Computed values

monoclinic BaSnN2C2S2Cl2 in Pm, No. 6, +1.6% biaxial strain in the (001) plane; PBE; electron effective mass: 0.88 m_0
hexagonal V2TaMoP4 in P-6m2, No. 187, -3% biaxial strain in the (0001) plane; SCAN; electronic density of states near the Fermi level (within about 0.4 eV): 0.360 states/eV per atom
cubic TiO2 in Fm-3m, No. 225; PBE+rVV10L; hole conductivity effective mass (directional harmonic mean): 0.572 m_0 [expt.: TiO2 (anatase, I41/amd): hole mass 0.8 m_e (298 K)]
Ag6GaAlF12 in R-3m; PBEsol; volume: 13.7 Å^3/atom
NiGe in P6/mmm; PBE; ⟨dNN⟩: 2.463 Å; unit-cell edge length a: 5.018 Å; c-axis lattice parameter: 3.960 Å; average distance from the Ni site to its 10 nearest neighbors: 2.487 Å
trigonal ordered InSe0.75S0.25 in P3m1, No. 156; LDA (VWN); calculated Eg (direct): 0.216 eV
tetragonal Ba2SnTiO6 in P4/mmm, No. 123, +1% uniaxial strain along [100]; PBEsol0; calculated band gap: 4.00 eV
orthorhombic Fe2CoNi in Pmma, No. 51, +3% biaxial strain in the (010) plane, other dimensions held; PBEsol; electronic density of states near the Fermi level (within about 0.4 eV): 1.088 states/eV per atom; spin polarisation near the Fermi level: -46.75 %; highest spin moment of any atom: 2.645 Bohr magnetons; ΔE vs. the undeformed cell: 18.65 meV/atom; ⟨σ∥⟩ (tension positive): 9.509 GPa
monoclinic Hf3NiSi4 in Pm, No. 6; PBE; electronic density of states near the Fermi level (within about 0.2 eV): 0.462 states/eV per atom
orthorhombic ordered Ga1.5Al0.5NAs in Cmm2, No. 35, -1% biaxial strain in the (001) plane; PBE+D3; volume: 16.5 Å^3/atom
orthorhombic Ti2N2FBr in Pmm2, No. 25; PBE+D3(BJ); ρ_calc: 4.158 g/cc; ⟨dNN⟩: 2.103 Å; unit-cell edge length a: 3.186 Å; lattice constant b: 3.939 Å; c-axis lattice parameter: 7.086 Å; average distance from the F site to its 2 nearest neighbors: 2.076 Å
Ga3Al2N5 in Imm2; PBE (remark: doubtful); hole conductivity effective mass (directional harmonic mean): 0.507 m_0
trigonal SnPtSe4 in P-3m1, No. 164, -1.5% biaxial strain in the (0001) plane, other dimensions held; rVV10; electronic density of states near the Fermi level (within about 0.2 eV): 0.173 states/eV per atom; ΔE vs. the undeformed cell: 5.738 meV/atom; ⟨σ∥⟩ (tension positive): -2.629 GPa
trigonal ordered SnS1.75Se0.25 in P3m1, No. 156, +4.5% uniaxial strain along [0001]; HSE06; calculated Eg (direct): 1.865 eV
tetragonal ordered BaZr0.5Ti0.5O3 in P4/mmm, No. 123; HSE03; calculated Eg (direct): 3.217 eV
orthorhombic ordered InP0.5As0.5 in Pmn2_1, No. 31; LDA; lowest zone-centre optic mode frequency (negative when imaginary): 50.54 cm-1
monoclinic IrPtSi2 in P2_1/m, No. 11; PBEsol; shortest Ir–neighbor distance in the first coordination shell: 2.395 Å; maximum first-shell Ir–neighbour separation r_max: 2.991 Å
trigonal Ga2InP3 in P3m1, No. 156, -2.25% biaxial strain in the (0001) plane, other dimensions held; GW (G0W0@PBE); calculated band gap: 1.73 eV
Co2NiAl in I4/mmm; PBE; formation energy from the elements: -0.22 eV/atom
Ru in Fm-3m; PBEsol; volume: 13.4 Å^3/atom [expt.: Ru (P63/mmc): volume 13.55 Å³/atom (diffraction)]
trigonal CoNiIn in P3m1, No. 156, +3% biaxial strain in the (0001) plane, other dimensions held; LAK; electronic density of states near the Fermi level (within about 0.2 eV): 0.518 states/eV per atom; spin polarisation near the Fermi level: -37.68 %; highest spin moment of any atom: 1.711 Bohr magnetons
orthorhombic SrSnS3 in Pnma, No. 62; MACE-MPA-0 (machine-learned potential); formation energy from the elements: -1.02 eV/atom
tetragonal TlNa2AgO2 in I4mm, No. 107; r2SCAN+D4; lowest zone-centre optic mode frequency (negative when imaginary): 43.82 cm-1
trigonal Pb3SSe2 in P-3m1, No. 164; PBEsol; volume: 27.5 Å^3/atom